In4AlAs3Sb2 (space group R3m, no. 160) by DFT-PBEsol -> bulk modulus K 51 GPa
InGaPSb (space group P3m1, no. 156) by LAK -> density of states within about 0.2 eV of the Fermi energy 0.096 states/eV per atom
CdAg2TiS4 (space group I-4, no. 82) by DFT-PBEsol (remark: without LO-TO splitting) -> highest optical phonon frequency at Γ 400 cm^-1
Ra2SrCaBr8 (space group C2/m, no. 12), uniaxial [010] strain of +2% by DFT-HSE06 -> calculated minimum direct band gap 5.301 eV, E_strain 0.567 meV per atom, uniaxial stress (tension positive) 0.262 GPa
ω-titanium, uniaxial [1-100] strain of +2.4% by PET-MAD-S 1.6 (machine-learned potential) -> V/N 17.3 Å³/atom; vs lab value: unstrained Ti (P63/mmc): volume = 17.66 Å³/atom (diffraction)
Ag4SrSb2 (space group R-3m, no. 166) by DFT-PBEsol -> density of states within about 0.2 eV of the Fermi energy 0.173 states/eV per atom
Hg4MgSe4Te (space group Imm2, no. 44) by DFT-PBEsol (remark: without LO-TO splitting) -> highest optical phonon frequency at Γ 275 cm^-1
CoAlSi (space group P21/m), at 6 GPa by DFT-r2SCAN -> longest Si–neighbour distance in the first coordination sphere 2.799 angstrom, ΔV/V0 -3.606 %
CdSnPAs (space group I212121, no. 24), +2% isotropic strain within the (100) plane by DFT-PBEsol -> V/N 26.8 Å³/atom
Cu2AlInSe4 (space group I-4, no. 82) by DFT-r2SCAN -> lowest Γ-point phonon frequency excluding acoustic modes (imaginary reported as negative) 60.01 cm^-1, average lattice thermal conductivity at room temperature 5.227 W m-1 K-1, lattice thermal conductivity perpendicular to the c axis at room temperature 5.173 W m-1 K-1, phonon thermal conductivity along the c-axis at room temperature 5.336 W m-1 K-1, direction-averaged lattice contribution to the thermal conductivity at room temperature with every element isotopically pure 5.261 W m-1 K-1
TiCu2 (space group P4/nmm) by PET-MAD-S 1.6 (machine-learned potential) -> bulk modulus K 127 GPa
In2Ga2SSe3 (space group Pm) by HISS -> calculated bandgap 1.83 eV